Computed values

formula & symmetry & system & experimental value & theory & bulk modulus B [GPa] \\
\hline
K$_{3}$P & P6$_{3}$/mmc & - & - & DFT-LDA & 17 \\
zinc-blende SnC & - & - & - & DFT (PBE) & 122 \\
Al3P2As & Imm2 & - & - & r2SCAN+D3(BJ)-ATM & 88 \\
Bi$_{3}$Ca & Pm-3m & - & - & DFT (PBEsol) & 51 \\
Al$_{3}$NiGd & I4mm & - & - & MACE-MPA-0 (machine-learned potential) & 84 \\
BiLiO$_{3}$ & R-3c & - & - & revPBE & 86 \\
Cd4HgTe5 & R3m & - & - & Stillinger-Weber (force field) & 43 \\
Ge2S3Se & P3m1 & on the lattice of Sn2S3Se & - & MACE-MPA-0+D3(BJ) (machine-learned potential) & 9 \\
CdCo2SnO6 & R3 & - & - & PET-OMat-S (machine-learned potential) & 152 \\
ordered Ta$_{0.25}$Nb$_{0.75}$P & Pmm2 & - & - & PET-MAD-S 1.6 (machine-learned potential) & 170 \\
ordered Ge$_{0.5}$Si$_{0.5}$C & R3m & - & - & SevenNet-l3i5 (machine-learned potential) & 202 \\
Al$_{8}$Fe$_{4}$Th & I4/mmm & - & - & DFT (PBEsol) & 137 \\
B2 AlNi & Pm-3m & - & bulk modulus 158 GPa & rev-vdW-DF2 & 164 \\
paraelectric hexagonal GaYO$_{3}$ & - & - & - & SevenNet-l3i5 (machine-learned potential) & 163 \\
MnNi2 & P-3m1 & - & - & DFT-LDA & 282 \\
HgRh$_{2}$Ag$_{4}$Si & R3m & - & - & PET-OMAD-S (machine-learned potential) & 144 \\